Computed values

BaSbAs in P21/m, No. 11 | DFT (PBEsol) | formation energy from the elements -0.81 eV/atom
BaMn2As2O in P4/mmm, No. 123, spins parallel | r2SCAN meta-GGA | magnetic moment 1.28 Bohr magnetons per atom
Ta2NbIr3Al3 in Amm2, No. 38 | r2SCAN meta-GGA | calculated E_g 0.00 eV
ordered Mg0.5Cd0.25Zn0.25Te in Cm, No. 8, -1.5% uniaxial strain along [001] | HLE17 | calculated E_g 2.10 eV
AlN in Fm-3m, +1.5% uniaxial strain along [001] | r2SCAN meta-GGA | conduction-band effective mass 0.40 m0
Cs2Rh2NiS4 in Cmcm, No. 63 | PET-OMat-S (machine-learned potential) | formation energy from the elements -0.71 eV/atom
MgHfPtZn in P42/mmc | PET-OMAD-S (machine-learned potential) | c44 74.88 GPa | polycrystalline Poisson's ratio ν (Hill average) 0.330 | polycrystalline longitudinal elastic wave velocity v_l 4.119 km/s | shear sound speed (polycrystalline) 2.074 km/s | Debye temperature Θ_D from the average sound velocity 270.8 K
ordered Hf0.5Ti0.5ZrO in Pm, No. 6, Pm order with 46% unlike pairs | HSE06 hybrid DFT | calculated E_g 0.00 eV
Ca3Hf2S7 in I4/mmm, No. 139 | r2SCAN meta-GGA | harmonic average of the effective mass of holes over crystal directions 0.667 m0
HfTaSnTe6 in P3m1, No. 156, -1.5% uniaxial strain along [1-100] | r2SCAN+D3(BJ) | density of states within about 0.2 eV of the Fermi energy 0.429 states/eV per atom | strain-induced change in total energy 1.410 meV atom⁻¹ | uniaxial stress (+ tensile, − compressive) -1.043 GPa
dicalcium stannate in Pbam, No. 55, +1% biaxial strain in the (100) plane | r2SCAN meta-GGA | V/N 13.3 Å³ per atom [measured: unstrained Ca2SnO4 (Pbam): volume 13.02 Å³/atom (diffraction)]
Ti3Sn in Pm-3m, No. 221, +1.6% biaxial strain in the (001) plane | vdW-DF2 | V/N 19.0 Å³ per atom